Calculated properties

hexagonal WHfS4 in P-6m2 was studied in SCAN (remark: doubtful: it includes the strain energy of another functional's geometry), where its E_form equals -1.11 eV per atom.

Within PET-MAD-S 1.6 (machine-learned potential), tetragonal Cu2ZnSnSe4 (copper zinc tin selenide) in I-42m (-0.8% biaxial strain parallel to (001)) is found to have a volume per atom of 23.0 Å³/atom. When unstrained Cu2ZnSnSe4 (I-42m) is measured, the volume is 22.93 Å³/atom (diffraction).

orthorhombic Fe4Co in Fmmm was studied in GGA-PBEsol, where its maximum first-shell bond length around cobalt equals 2.425 Å.

Within r2SCAN+rVV10, rhombohedral Zr3Si3N8 in R3 (remark: doubtful: it includes the strain energy of another functional's geometry) is found to have an E_form of -1.39 eV per atom.

Within optB88-vdW, cubic SrTaO3 is found to have a N(E) within ~0.2 eV of EF of 0.233 states/eV per atom, a G_VRH of 89.68 GPa, an E_Hill of 232.4 GPa, an elastic stiffness c11 of 391.4 GPa, an elastic stiffness c12 of 88.81 GPa and an elastic stiffness c44 of 62.30 GPa.

Within GGA-PBEsol, orthorhombic ordered GaP0.5As0.5 in Pmn21 is found to have a frequency of the lowest Γ-point optical mode (negative values denote imaginary frequencies) of 58.38 cm^-1.

trigonal ordered Cd0.5Zn0.5Se in P3m1 (at 6 GPa) was studied in GW (G0W0 from PBE), where its theoretical VBM–CBM gap equals 1.86 eV. When Cd0.5Zn0.5Se (alloy, F-43m) at ambient pressure is measured, the band gap is 2.1 eV (experimental value quoted from Adachi's 2009 compilation).

rhombohedral ordered AlP0.5As0.5 in R3m was studied in PET-OMat-S (machine-learned potential) (remark: without LO-TO splitting), where its highest phonon wavenumber at q = 0 (without LO–TO splitting) equals 408 cm^-1.